Calculated properties

MgHgZnTe3 (space group P3m1, no. 156), neutral Mg-on-Zn antisite (Mg_Zn), 24-atom cell, chemical potentials of the pure elements / r2SCAN+rVV10+SOC (remark: doubtful: it includes the strain energy of another functional's geometry) / defect formation energy -1.04 eV
NiSi2 (space group Fm-3m, no. 225), (111) surface, d_slab = 9.3 Å / PET-MAD-S 1.6 (machine-learned potential) / surface energy 1.28 J/m2
GaS (space group P-6m2, no. 187) / PBE+D3(BJ) / volume 21.7 Å³/atom; vs experiment: GaS (P63/mmc): volume = 21.57 Å³/atom (diffraction)
WMoTe4, Sb dopant on a Mo site (Sb_Mo) in a sheet, 1 of 6 replaced / r2SCAN+rVV10 (remark: doubtful: it includes the strain energy of another functional's geometry) / substitution energy 2.73 eV
LuAl3O6 (space group Cm) / MACE-MPA-0+D3(BJ) (machine-learned potential) / elastic Debye temperature 562.8 K
Ru3Ni (space group Cmc2_1, no. 36), (110) surface, d_slab = 13.5 Å / r²SCAN / density of states within about 0.2 eV of the Fermi level 1.250 states/eV per atom
BP (space group P6_3/mmc, no. 194), 2D sheet, N = 5 layers / GGA-PBE / ionization energy 5.07 eV
La2Au2SnAs (space group P-6m2, no. 187), (11-20) surface, d_slab = 9.4 Å / GGA-PBEsol / theoretical band gap 0.00 eV
TiMoN (space group Imma), (110) surface, 5.9 Å film / GGA-PBEsol / density of states within about 0.2 eV of the Fermi level 0.797 states/eV per atom
ruthenarsenite (RuAs) / r²SCAN / volume 15.2 Å³/atom
ZrTiSi4 (space group Amm2, no. 38), (010) surface, d_slab = 7.2 Å / GGA-PBE (remark: doubtful: it includes the strain energy of another functional's geometry) / surface energy 1.87 J/m2
InGaSe2 (space group P-6m2) / revPBE / theoretical widest gap near the Fermi level 0.612 eV / theoretical gap between filled and empty levels 0.612 eV
frohbergite (FeTe2), (010) surface, d_slab = 6.1 Å / DFT-LDA (remark: doubtful) / density of states within about 0.2 eV of the Fermi level 0.934 states/eV per atom
Bi2Te3 (space group R-3m, no. 166), I dopant on a Te site (I_Te) (3-fold site), 1 of 21 replaced / PBE+rVV10L / theoretical widest gap near the Fermi level 0.258 eV / theoretical gap between filled and empty levels 0.000 eV; vs experiment: undoped Bi2Te3 (tellurobismuthite, R-3m): band gap = 0.15 eV
NaSi2 (space group P4_132, no. 213), neutral Na-on-Si antisite (Na_Si), 24-atom simulation cell, Na-rich chemical potentials / r²SCAN / defect formation energy 1.15 eV
RuNiAl2, (110)-oriented film, film thickness ~10 Å / DFT-LDA / work function 5.06 eV